Calculated properties

| Formula | Symmetry | Case | observed | Functional | Result |
|---|---|---|---|---|---|
| C49 HfSi2 | Cmcm | - | - | M06-SX | electronic DOS in a window of about ±0.2 eV centered on the Fermi energy 0.195 states/eV per atom |
| Ru2NiAl3 | P4/mmm | - | - | DFT (r2SCAN) | electronic DOS in a window of about ±0.2 eV centered on the Fermi energy 0.530 states/eV per atom; Drude plasma energy ħω_p averaged over directions 5.499 eV; intraband plasma frequency ωp (E ∥ ab) 5.969 eV; c-axis Drude plasma frequency 4.413 eV; bulk resistivity × MFP, directional mean 10.04 10⁻¹⁶ Ω m²; (ρλ)_ab 8.313 10⁻¹⁶ Ω m² |
| hexagonal Mn3Sn | P6_3/mmc | - | ordered moment 3 μB (hexagonal, AB-stacked breathing kagome, for Mn, neutron diffraction) | PBEsol+SOC | electronic DOS in a window of about ±0.2 eV centered on the Fermi energy 0.855 states/eV per atom; highest spin moment of any atom 3.201 μ_B; maximum absolute site-resolved orbital moment m_orb 0.010 μ_B |
| TaFePtPd | I-4m2 | - | - | LDA (VWN) | electronic DOS in a window of about ±0.2 eV centered on the Fermi energy 1.200 states/eV per atom; mean carrier speed at the Fermi energy 2.217 10⁵ m/s; spin polarisation in the vicinity of the Fermi level -70.98 %; highest spin moment of any atom 2.032 μ_B |
| Hf2TaCN2 | I4mm | constrained to the Hf2ZrCN2 lattice | - | HSE12s+SOC | electronic DOS in a window of about ±0.2 eV centered on the Fermi energy 0.245 states/eV per atom |
| ZrMoGeS6 | P3m1 | - | - | TPSS | electronic DOS in a window of about ±0.2 eV centered on the Fermi energy 0.211 states/eV per atom |
| ScGeSe3 | Cmc21 | - | - | DFT (LDA) | electronic DOS in a window of about ±0.2 eV centered on the Fermi energy 0.285 states/eV per atom |
| L11 PdAg | R-3m | - | - | OFR2 | electronic DOS in a window of about ±0.2 eV centered on the Fermi energy 0.478 states/eV per atom; mean carrier speed at the Fermi energy 6.497 10⁵ m/s |
| Ta2ZnAl | Amm2 | - | - | HSEsol | electronic DOS in a window of about ±0.2 eV centered on the Fermi energy 0.353 states/eV per atom; mean carrier speed at the Fermi energy 4.748 10⁵ m/s; arithmetic mean of the Voigt and Reuss shear moduli 71.51 GPa; E_VRH 189.0 GPa; Voigt-Reuss-Hill Poisson ratio ν_VRH 0.322; longitudinal sound speed in the polycrystalline material 4.800 km/s |
| LaIrGe3 | I4mm | - | - | DFT (r2SCAN) | electronic DOS in a window of about ±0.2 eV centered on the Fermi energy 0.288 states/eV per atom |
| Sr2Cd2SiGe | P4mm | - | - | optPBE-vdW | electronic DOS in a window of about ±0.2 eV centered on the Fermi energy 0.215 states/eV per atom |
| TiNbMoCo | F-43m | - | - | DFT (PBEsol) | electronic DOS in a window of about ±0.2 eV centered on the Fermi energy 0.640 states/eV per atom; spin polarisation in the vicinity of the Fermi level 12.90 %; arithmetic mean of the Voigt and Reuss shear moduli 93.01 GPa; E_VRH 243.0 GPa; C11 372.1 GPa; C12 127.3 GPa |
| In4BAs5 | R3m | - | - | r2SCAN+SOC | electronic DOS in a window of about ±0.2 eV centered on the Fermi energy 0.035 states/eV per atom |
| YZrLi2 | Fm-3m | - | - | PBEsol+SOC | electronic DOS in a window of about ±0.2 eV centered on the Fermi energy 1.395 states/eV per atom |
| W2HfSi2C5 | P3m1 | - | - | optB88-vdW | electronic DOS in a window of about ±0.2 eV centered on the Fermi energy 0.551 states/eV per atom |
| ordered AuCd0.5Zn0.5 | P4/mmm | - | - | PBEsol+SOC | electronic DOS in a window of about ±0.2 eV centered on the Fermi energy 0.250 states/eV per atom |
| CdLaYAl | F-43m | constrained to the MgLaYAl lattice | - | DFT (PBEsol) | electronic DOS in a window of about ±0.2 eV centered on the Fermi energy 0.878 states/eV per atom; mean carrier speed at the Fermi energy 2.738 10⁵ m/s |
| Ti3Te2 | I4/mmm | - | - | HSEsol | electronic DOS in a window of about ±0.2 eV centered on the Fermi energy 0.483 states/eV per atom |
| TaIr2Ga | I4/mmm | - | - | LAK | electronic DOS in a window of about ±0.2 eV centered on the Fermi energy 0.132 states/eV per atom |
| WNi6Zn | P4/mmm | (001) in-plane biaxial strain of +1% | - | DFT (r2SCAN) | electronic DOS in a window of about ±0.2 eV centered on the Fermi energy 0.266 states/eV per atom; total energy per atom referenced to zero strain 2.028 meV per atom; average in-plane normal stress (+ tensile, − compressive) 2.805 GPa |
| AgSnF6 | P-1 | (001) in-plane biaxial strain of -1.5% | - | LAK | electronic DOS in a window of about ±0.2 eV centered on the Fermi energy 0.615 states/eV per atom |
| full-Heusler Co2FeAl | - | (001)-plane biaxial strain: -3%, cell clamped out of plane | CoFe0.5Al0.5 (Pm-3m): ordered moment 2.68 μB (film, 10 nm, for Fe, 300 K, XMCD sum rules) | r2SCAN+rVV10 | electronic DOS in a window of about ±0.2 eV centered on the Fermi energy 0.197 states/eV per atom; mean carrier speed at the Fermi energy 7.840 10⁵ m/s; spin polarisation in the vicinity of the Fermi level 82.34 %; highest spin moment of any atom 2.896 μ_B; total energy per atom referenced to zero strain 31.69 meV per atom; average in-plane normal stress (+ tensile, − compressive) -16.35 GPa |
| FeSi-type ReSi | - | - | - | hybrid DFT (HSE06) | electronic DOS in a window of about ±0.2 eV centered on the Fermi energy 0.450 states/eV per atom |
| Pt2NiGa | P4/mmm | - | - | DFT (r2SCAN) | electronic DOS in a window of about ±0.2 eV centered on the Fermi energy 0.453 states/eV per atom; mean carrier speed at the Fermi energy 3.744 10⁵ m/s; spin polarisation in the vicinity of the Fermi level -51.87 %; highest spin moment of any atom 0.705 μ_B |
| MnRu2Sb | Fm-3m | - | ordered moment 4.4 μB (for Mn, neutron diffraction) | PBEsol+SOC | electronic DOS in a window of about ±0.2 eV centered on the Fermi energy 0.659 states/eV per atom; highest spin moment of any atom 3.459 μ_B; maximum absolute site-resolved orbital moment m_orb 0.035 μ_B |
| Zn2RhCu | P4mm | - | - | WC | electronic DOS in a window of about ±0.2 eV centered on the Fermi energy 0.446 states/eV per atom; mean carrier speed at the Fermi energy 5.047 10⁵ m/s |
| ordered IrAl0.5Ga0.5 | Fm-3m | - | - | DFT (LDA) | electronic DOS in a window of about ±0.2 eV centered on the Fermi energy 0.416 states/eV per atom; mean carrier speed at the Fermi energy 3.682 10⁵ m/s |
| HfZrAg | I4mm | - | - | optB88-vdW | electronic DOS in a window of about ±0.2 eV centered on the Fermi energy 0.533 states/eV per atom; mean carrier speed at the Fermi energy 4.352 10⁵ m/s |
| ZnPdCuSn | I-4m2 | - | - | DFT (r2SCAN) | electronic DOS in a window of about ±0.2 eV centered on the Fermi energy 0.273 states/eV per atom; mean carrier speed at the Fermi energy 8.416 10⁵ m/s; Drude plasma energy ħω_p averaged over directions 6.106 eV; intraband plasma frequency ωp (E ∥ ab) 6.734 eV; c-axis Drude plasma frequency 4.601 eV; bulk resistivity × MFP, directional mean 14.20 10⁻¹⁶ Ω m² |
| Zr3PdAl3Si2 | P-62m | - | - | vdW-DF3-opt1 | electronic DOS in a window of about ±0.2 eV centered on the Fermi energy 0.690 states/eV per atom |
| CoNiAg | I4mm | - | - | DFT (PBEsol) | electronic DOS in a window of about ±0.2 eV centered on the Fermi energy 0.933 states/eV per atom; mean carrier speed at the Fermi energy 2.775 10⁵ m/s; spin polarisation in the vicinity of the Fermi level -63.06 %; highest spin moment of any atom 1.752 μ_B |
| LaCoIn5 | P4/mmm | - | - | AM05 | electronic DOS in a window of about ±0.2 eV centered on the Fermi energy 0.400 states/eV per atom |